Compound  Space group  Case  Method  Remark  Result  experiment
L12 TiIr3  -  Ti-site Rh (RhTi), on 1 of 8 sublattice sites  r2SCAN  -  lattice constant a 3.857 Å; average distance from the dopant site to its 12 nearest neighbors 2.703 Å; change in cell volume per atom -0.043 %  -
CrN2  P63/mmc  neutral Cr vacancy, 54-atom cell  PBEsol+DMFT  -  maximum long-time d-shell magnetic moment in the paramagnetic phase 0.121 μ_B; max. d-shell μ_inst 1.849 μ_B  -
La2Fe2Al2C (lanthanum iron aluminum carbide)  C2/m  (010) face, 4.2 Å thick film  BEEF-vdW  -  work function φ 3.51 eV  -
ScWCr4 intermetallic  F-43m  neutral Sc on the Cr site (ScCr), 24-atom host supercell, chemical potentials taken from the elemental phases  PET-OMat-S (machine-learned potential)  -  defect formation energy 1.98 eV  -
CdHgZnS3  P21  -  Stillinger-Weber (force field)  -  V/N 23.1 Å³ per atom  -
vanadium(III) sulfide  R-3c  (11-20) face, 8.4 Å thick film  HISS  -  maximum atom-resolved spin moment 1.916 μ_B  -
Sc3RuGa2AlZn2  Amm2  -  PBEsol  -  bulk modulus B0 100 GPa  -
Na4NpO5 (sodium neptunium oxide)  I4/m  neutral vacant O site (VO) (6-fold site), 30-atom host supercell, chemical potentials taken from the elemental phases  PBEsol  -  defect formation energy 5.04 eV  -
Co3NiAu2Cu2N2  Fmmm  -  LDA  doubtful: it includes the strain energy of another functional's geometry  formation enthalpy -0.11 eV per atom  -
GaAl3As2Sb2  Pm  -  MS2  doubtful  electron effective mass m* 0.19 m0  -
LaRh2P2 (lanthanum rhodium phosphide)  I4/mmm  (100) face, 6.2 Å thick film  r²SCAN+SOC  doubtful: it includes the strain energy of another functional's geometry  specific surface energy 1.50 J m⁻²  -
V3Pd2  I4/mmm  neutral Pd vacancy, 25-atom cell, V-rich  HSE06  doubtful: it includes the strain energy of another functional's geometry  defect formation energy 1.59 eV  -
Mo3InS3 (molybdenum indium sulfide)  P6_3/m  neutral In self-interstitial (In_{i}), 28 atoms per supercell  LDA  doubtful  total spin magnetic moment of the cell 0.000 μ_B; maximum atom-resolved spin moment 0.000 μ_B  -
Te2Se  R3m  Se-site Sb (SbSe), on 1 of 16 sublattice sites  r²SCAN+rVV10  -  theoretical width of the largest electronic gap close to EF 0.484 eV; theoretical HOMO-LUMO gap 0.000 eV  -
MgCu2SiSe3Te  Cm  (010) face, 8.2 Å thick film  r2SCAN  -  electron affinity χ 3.65 eV  -
CaScCuS2Te  Cmcm  neutral vacant Sc site (VSc), 36-atom host supercell, chemical potentials taken from the elemental phases  HSE06  doubtful: it includes the strain energy of another functional's geometry  defect formation energy 6.21 eV  -
Sc2Al3Ge2 (scandium aluminum germanide)  C2/m  (100) face, 4.8 Å thick film  MACE-MPA-0 (machine-learned potential)  -  specific surface energy 1.05 J m⁻²  -
V3Al2C (vanadium aluminum carbide)  P4_132  C-site B (B_{C}), on 1 of 4 sublattice sites  optB86b-vdW  -  near-Fermi-level density of states (DOS, window half-width ≈ 0.4 eV) 0.542 states/eV per atom  -
HfZr2TiS8 (hafnium zirconium titanium sulfide)  P2  sheet, number of layers: 1  mBEEF  -  theoretical bandgap 1.21 eV  -
Ba2Zr3O8 (barium zirconium oxide)  C2/m  -  rigid-ion Morse (force field)  -  V/N 17.1 Å³ per atom  -
ScPd intermetallic  Pm-3m  Pd-site In (InPd), on 1 of 16 sublattice sites  r2SCAN  -  near-Fermi-level density of states (DOS, window half-width ≈ 0.4 eV) 0.641 states/eV per atom  -
BaCaCu2Si2 (barium calcium copper silicide)  P-3m1  neutral vacant Ca site (VCa), 24-atom host supercell, chemical potentials taken from the elemental phases  optPBE-vdW  doubtful: it includes the strain energy of another functional's geometry  defect formation energy 3.64 eV  -
Pt2S2SeTe  Cm  neutral S vacancy (site 2 of 4), 36-atom cell, from the pure elements  MACE-MPA-0 (machine-learned potential)  doubtful: it includes the strain energy of another functional's geometry  defect formation energy 1.18 eV  -
PtPdF5 (platinum palladium fluoride)  C2/c  Pt-site Ni (NiPt), on 1 of 4 sublattice sites  PBEsol  -  near-Fermi-level density of states (DOS, window half-width ≈ 0.4 eV) 0.390 states/eV per atom; near-EF spin polarization -3.26 %; total spin magnetic moment of the cell 1.975 μ_B; maximum atom-resolved spin moment 1.530 μ_B  -
cupric oxide  P4_2/mmc  -  HSE06  -  V/N 10.9 Å³ per atom  CuO (C2/c): volume = 10.13 Å³/atom (diffraction)
Cs3Tl2GaO6  C2/m  -  mBJ  doubtful  hole effective mass mh* harmonically averaged over directions 1.797 m0  -
Pd3Au4 intermetallic  Immm  (010) face, 5.9 Å thick film  r2SCAN  -  specific surface energy 1.49 J m⁻²  -
Ba3InSb2O9  P-3m1  Ba-site Cs (CsBa) (site 1 of 2), x_Cs = 16.7%  r²SCAN+D3(BJ)  -  near-Fermi-level density of states (DOS, window half-width ≈ 0.4 eV) 0.035 states/eV per atom  -
Sc6Te3S2  C2  -  HSEsol+SOC  doubtful: the cell and its end members may not have kept one structure  energy of mixing ΔE_mix (reference states: Sc6S5 and Sc6Te5, both in space group C2/m) 29.51 meV/atom  -
Ga3AlP2NAs  Pm  -  PBEsol  -  transverse acoustic velocity vT in polycrystalline form 3.355 km/s; θD^el 422.0 K  -
lanthanum niobate  I4_1/a  (101) face, 4.9 Å thick film  HSE06  -  theoretical bandgap 5.78 eV  bulk LaNbO4 (monoclinic fergusonite, C2/c): band gap = 4.35 eV (powder, UV-vis diffuse reflectance)
BaRhIrSn2 intermetallic  P4/nmm  (100) face, 4.6 Å thick film  SevenNet-0 (machine-learned potential)  -  specific surface energy 0.58 J m⁻²  -